DFT results

* ordered Ga0.5Al0.5P [P-4m2, no. 115]: r²SCAN (remark: doubtful) effective mass of electrons 0.34 mₑ
* double perovskite Ba2InTaO6: GGA-PBEsol computed VBM–CBM gap 4.3 eV
* ordered Cs0.5Rb0.5F [P4/mmm, no. 123]: LDA V/N 23 Å³/atom
* TiWC [P3m1, no. 156]: GGA-PBEsol (remark: without LO-TO splitting) highest Γ-point phonon frequency 689 cm⁻¹
* NiRu [P4/mmm]: GGA-PBEsol intrinsic resistivity at 300 K 11 μΩ-cm
* Ca3Bi2 [P-3m1, no. 164]: GGA-PBEsol (remark: without LO-TO splitting) highest Γ-point phonon frequency 173 cm⁻¹
* Zr2As2S [P-3m1]: GGA-PBEsol softest optical mode frequency at q = 0 (negative if unstable) 54.35 cm⁻¹
* MoVC2 [R-3m, no. 166]: optB88-vdW density of states within about 0.2 eV of the Fermi energy 0.589 states/eV per atom, ⟨vF⟩ 4.944 10⁵ m/s
* wurtzite CdSe [P63mc]: rSCAN computed direct band gap 1.055 eV; vs measured: band gap = 1.74 eV (300 K)
* AlBP2 [P3m1, no. 156]: GGA-PBE softest optical mode frequency at q = 0 (negative if unstable) 129.3 cm⁻¹
* C [R-3m, no. 166], biaxially strained by -4.5% in the (0001) plane, cell otherwise fixed: GFN1-xTB (tight binding) strain energy 184.5 meV/atom, average in-plane stress (tensile positive) -84.24 GPa
* VMoSi [F-43m, no. 216], keeping the VCoSi lattice: GGA-PBEsol (remark: doubtful) density of states within about 0.2 eV of the Fermi energy 0.750 states/eV per atom
* hexagonal diamond Si [P63/mmc], +2.4% uniaxial strain along [11-20]: GFN1-xTB (tight binding) V/N 22 Å³/atom; vs measured: unstrained Si (Fd-3m): volume = 20.02 Å³/atom (298 K, diffraction)
* RbO3F [R3m]: GGA-PBEsol (remark: without LO-TO splitting) highest Γ-point phonon frequency 992 cm⁻¹
* rock-salt MgS [Fm-3m, no. 225], +1% axial strain in the [001] direction: GW (G0W0 from PBE) computed VBM–CBM gap 4.2 eV
* TlCl [Fm-3m, no. 225], keeping the CsCl lattice: PET-OMAD-S (machine-learned potential) G_VRH 2.10 GPa, Young's modulus (Voigt–Reuss–Hill average) 5.55 GPa, single-crystal elastic constant C11 5.60 GPa, single-crystal elastic constant C12 4.81 GPa, single-crystal elastic constant C44 5.28 GPa, ν (Hill average) 0.318; vs measured: unstrained TlCl (CsCl type, Pm-3m): shear modulus = 9.43 GPa (298 K, Hill average from single-crystal constants, ultrasonic pulse), Poisson's ratio = 0.33 (300 K, Hill average from single-crystal constants, ultrasonic pulse); unstrained TlCl (Pm-3m): Young's modulus = 25 GPa
* hcp Y, at 1.5 gigapascals: GGA-PBEsol phonon-limited in-plane resistivity ρab at room temperature 73.33 μΩ-cm, ρc (phonon-limited, 300 K) 34.46 μΩ-cm, electron-phonon coupling constant λ 0.788, electron mean free path at room temperature 1.987 nm; vs measured: Y (P63/mmc) at ambient pressure: resistivity = 72.5 μΩ cm (in the basal plane, 295 K, handbook value), resistivity = 35.5 μΩ cm (along c, 295 K, handbook value); Y (α, P63/mmc) at ambient pressure: electron–phonon coupling constant = 0.3
* Ti3CN [R3m]: GGA-PBEsol crystal density 4.973 g cm⁻³, mean distance to the closest neighbouring atom 2.075 Å, unit cell dimension a 3.020 Å, lattice parameter c 21.51 Å, first-shell ⟨d⟩ at the Ti site 2.103 Å
* W2Al3 [I4/mmm, no. 139]: r²SCAN in-plane ρλ product 12.06 10⁻¹⁶ Ω m², ρ0 × λ (∥ c) 17.53 10⁻¹⁶ Ω m², ν (Hill average) 0.309
* Cs2SnBr5Cl [I4mm, no. 107]: GGA-PBEsol transverse acoustic velocity vT in polycrystalline form 1.189 km s⁻¹, Debye temperature from elastic constants 120.9 K
* half-Heusler YNiSb, +2.4% biaxial strain parallel to (001): PET-OMAD-S (machine-learned potential) strain energy 15.29 meV/atom, average in-plane stress (tensile positive) 4.725 GPa
* B19 WIr [Pmma, no. 51]: r²SCAN density of states within about 0.2 eV of the Fermi energy 0.588 states/eV per atom, ⟨vF⟩ 6.029 10⁵ m/s, orientationally averaged unscreened plasma frequency 6.731 eV, directionally averaged resistivity–mean free path product 7.387 10⁻¹⁶ Ω m²
* α-GeTe: GGA-PBE computed direct band gap 0.737 eV
* LiBGeO4 [I-4, no. 82]: PET-OMat-S+D3(BJ) (machine-learned potential) V/N 10 Å³/atom; vs measured: volume = 9.99 Å³/atom (diffraction)